PBEsol+U predicts that MgZnO2 [I4_1/amd] (at p = 7.5 GPa) has a calculated band gap Eg of 3.6 eV. Experimentally, MgZnO2 (alloy, P63mc) has a band gap of 4.5 eV (film).
hybrid DFT (HSE06) predicts that Ba2AuCu [R3m] (-1.2% uniaxial strain along [1-100]) has a calculated band gap Eg of 0.0 eV.
DFT (LDA) predicts that Fe2CrCSn [P4/mmm] (ε = +3% along [001], all other strain components zero) has a calculated band gap Eg of 0.0 eV.
optPBE-vdW predicts that BaZn2AlSn [I4mm] has a calculated band gap Eg of 0.0 eV.
optPBE-vdW gives HfScAu8Zn2 [P-1] (at p = 4.5 GPa) a calculated band gap Eg of 0.0 eV.
HISS gives MoZr2TiN4 [Cmmm] a calculated band gap Eg of 0.0 eV.
LAK gives BeCd3Se4 [P-43m] a calculated band gap Eg of 1.8 eV.
HSE06+D3(BJ) predicts that TlIn3H4O4 [P1] has a calculated band gap Eg of 0.9 eV.
hybrid DFT (HSE06) predicts that Sr2PdO3 [Immm] has a calculated band gap Eg of 2.1 eV.
hybrid DFT (HSE06) predicts that Zr2RuGe [P21/m] has a calculated band gap Eg of 0.0 eV.
RS-DDH predicts that RbFeF6 [R-3m] has a calculated band gap Eg of 5.8 eV.
OFR2 gives Ta2WSiC4 [P3m1] ((0001) in-plane biaxial strain of +1.6%) a calculated band gap Eg of 0.0 eV.
LDA+SOC predicts that hexagonal Sb2Te [P-3m1] ((10-10) in-plane biaxial strain of +1.5%) has a calculated band gap Eg of 0.0 eV.
DFT (r2SCAN) predicts that ZrTi2O6 [Cm] has a calculated band gap Eg of 3.4 eV.
DFT (LDA) gives TlMgScI2Br4 [C2] (remark: doubtful: it relaxed to a cell whose proportions differ from the given one's by over 8%) a calculated band gap Eg of 2.4 eV.
DFT (r2SCAN) predicts that HgCd2S2Se [R3m] has a calculated band gap Eg of 0.4 eV.